Computed values

PBE+U run on Pb9NdGd [Pmmn] finished: mean atomic volume = 32.8 Å3/atom
HSE06@PBE run on PbH2 [Pnma] finished: computed E_g = 1.38 eV
GGA-PBE run on alpha-GaAsO4 finished: a-axis lattice constant = 5.115 angstrom, c-axis lattice parameter = 11.66 angstrom, mass density = 3.936 g/cc, average nearest-neighbor distance = 1.740 angstrom [expt.: a = 5 Å (low quartz type), density 4.2 g/cm³ (hexagonal, calculated from X-ray cell)]
LDA run on Al2Pt [I4/mmm] finished: D(E) averaged from about 0.2 eV below to about 0.2 eV above E_F = 0.242 states/eV per atom, ⟨v_F⟩ = 9.697 10⁵ m/s
GGA-PBE run on In3P2As [C222] finished: E_f = -0.23 eV atom⁻¹
LDA run on YNiO3 [R-3c] finished: D(E) averaged from about 0.2 eV below to about 0.2 eV above E_F = 0.405 states/eV per atom, maximum spin magnetic moment on a single atom = 0.000 Bohr magnetons [expt.: YNiO3 (phase not stated): ordered moment 0.7 μB (for Ni, Ni4+ site, contracted octahedra, neutron diffraction)]
PET-OMat-S (machine-learned potential) run on MoAl [Cmmm] finished: mean atomic volume = 15.3 Å3/atom
GGA-PBE run on Hf3GeO8 [Cm] finished: E_f = -2.91 eV atom⁻¹
GGA-PBE run on AlIn2P2As [I-4m2] finished: m_e* = 0.08 m_e
GGA-PBE run on Al2NP [P3m1], -3% biaxial strain in the (0001) plane finished: ε_zz (z normal to the (0001) plane) = 1.646 %
HSE run on AlScYN3 [P2/c] finished: computed E_g = 1.40 eV
r²SCAN run on L12 AuAg3 [Pm-3m] finished: D(E) averaged from about 0.2 eV below to about 0.2 eV above E_F = 0.287 states/eV per atom
LDA run on Zn2SSe [P3m1] finished: E_f = -0.76 eV atom⁻¹
r²SCAN run on 33R-SiC [R3m], +3% uniaxial strain along [11-20] finished: orientationally averaged effective hole mass (harmonic average) = 0.668 m_e, strain energy per atom = 13.58 meV atom⁻¹, longitudinal stress in uniaxial tension (+) or compression (−) = 13.84 GPa [expt.: unstrained SiC (4H, P63mc): hole mass 1 m_e (300 K)]
r²SCAN run on AlYO3 [R-3c], +0.75% biaxial strain in the (0001) plane (remark: without LO-TO splitting) finished: top zone-centre optical mode = 769 1/cm
PET-OMat-S (machine-learned potential) run on BaSrV2O6 [P-6m2] finished: mean atomic volume = 13.9 Å3/atom
PBE+D3(BJ) run on AuKH2O2 [Pm] (remark: doubtful: it includes the strain energy of another functional's geometry) finished: E_f = -0.79 eV atom⁻¹
GGA-PBE run on Fe2Mn [P-3m1] (remark: doubtful: the pseudopotential, basis or grid may have caused an error; without LO-TO splitting) finished: top zone-centre optical mode = 309 1/cm
SevenNet-0 (machine-learned potential) run on Mg4Cd3O7 [Imm2] (remark: without LO-TO splitting) finished: top zone-centre optical mode = 546 1/cm
LDA run on CdCa3Rb4Cl12 [Im-3m], +0.75% uniaxial strain along [001] finished: m_e* = 0.45 m_e
GGA-PBEsol run on Ti3La2Li2O10 [I4/mmm] finished: mean atomic volume = 11.4 Å3/atom
PBEsol+SOC run on AuCuSn2 [P-3m1], +3.6% uniaxial strain along [0001], other dimensions held finished: computed E_g = 0.00 eV
MACE-MPA-0 (machine-learned potential) run on ZrPbO3 [Amm2] finished: mean atomic volume = 15.3 Å3/atom [expt.: volume 14.36 Å³/atom (diffraction)]
MACE-MPA-0 (machine-learned potential) run on GeTeO4 [Cmmm] finished: mean atomic volume = 12.3 Å3/atom
mBJ run on GeHf2O6 [C2] finished: m_e* = 1.30 m_e
PBE+D3(BJ) run on CaK2H2Cl2 [P4/mmm] finished: computed minimum direct band gap = 3.503 eV
GGA-PBE run on FeIr2Ni4Ge [P4/mmm] finished: compression modulus = 217 GPa
PET-MAD-S 1.6 (machine-learned potential) run on NbTaTiN3 [C2/c] finished: mean atomic volume = 10.3 Å3/atom
GGA-PBEsol run on MoW2ZrN4 [P3m1], +3% uniaxial strain along [11-20], other dimensions held finished: D(E) averaged from about 0.2 eV below to about 0.2 eV above E_F = 0.388 states/eV per atom, strain energy per atom = 15.67 meV atom⁻¹, longitudinal stress in uniaxial tension (+) or compression (−) = 15.74 GPa
GGA-PBEsol run on orthorhombic NiSi [Pnma], -1% biaxial strain in the (010) plane finished: maximum first-shell Ni–neighbour separation r_max = 2.658 angstrom, ε_zz (z normal to the (010) plane) = 1.189 %
GFN1-xTB (tight binding) run on β-Ga2O3, -1% uniaxial strain along [010] finished: strain energy per atom = 0.579 meV atom⁻¹, longitudinal stress in uniaxial tension (+) or compression (−) = -1.617 GPa
GGA-PBEsol run on Pb2HfRuO6 [Fm-3m] finished: mean atomic volume = 12.9 Å3/atom